Calculations on orthorhombic Bi5Sn2Hf4Sb (Fmm2, no. 42) with HSE06 yield a volume of 25.3 Å^3/atom.
Calculations on monoclinic Nb4W5 (C2/m, no. 12) with PBEsol yield a volume of 16.4 Å^3/atom.
With PBEsol, we obtain for ScRhAu2 (P4/mmm) (-3% uniaxial strain along [110]) a volume of 16.0 Å^3/atom.
With PBEsol, we obtain for trigonal ScK2CsP2O8 (P-3m1, no. 164) a volume of 14.6 Å^3/atom. When ScK2CsP2O8 (P-3m1) is measured, the volume is 14.72 Å³/atom (293 K, diffraction).
With PBEsol, we obtain for Si5C (I-4m2) (at 5 GPa) a volume of 15.7 Å^3/atom.
Calculations on rhombohedral ordered In0.5Ga0.5P0.5Sb0.5 (R3m, no. 160) (+2.4% axial strain in the [0001] direction) with r2SCAN yield a volume of 27.8 Å^3/atom.
With r²SCAN+SOC, we obtain for monoclinic Al2InN3 (Cc, no. 9) a volume of 11.9 Å^3/atom.
With r2SCAN, we obtain for orthorhombic Pd2Ta (Immm, no. 71) ((001)-plane biaxial strain: +3.6%) a volume of 16.2 Å^3/atom. In the lab, unstrained Pd2Ta (Immm) shows a volume of 15.36 Å³/atom (diffraction).
With r2SCAN, we obtain for hexagonal RhLaP (P63/mmc, no. 194) a volume of 20.6 Å^3/atom.
Calculations on monoclinic CdAg2SiSe3Te (Cm, no. 8) with PBEsol yield a volume of 26.2 Å^3/atom.
With PET-OMAD-S (machine-learned potential), we obtain for tetragonal ordered In0.2Ga0.8As (I-4, no. 82) a volume of 23.7 Å^3/atom.
With SevenNet-l3i5 (machine-learned potential), we obtain for rhombohedral ordered Mg0.2Zn0.8Se0.4Te0.6 (R3m, no. 160) (+2% axial strain in the [1-100] direction) a volume of 28.3 Å^3/atom.
Calculations on orthorhombic BiLi2Rb4Sb (Amm2, no. 38) with HSE06 yield a volume of 40.6 Å^3/atom.
Calculations on RhNiMg2 (P4/mmm) with PBEsol yield a volume of 14.1 Å^3/atom.
Calculations on monoclinic Sn2Pd2Ba (C2/m, no. 12) with r2SCAN yield a volume of 25.3 Å^3/atom.
With SevenNet-0 (machine-learned potential), we obtain for rhombohedral CsIF6 (R-3, no. 148) a volume of 20.5 Å^3/atom.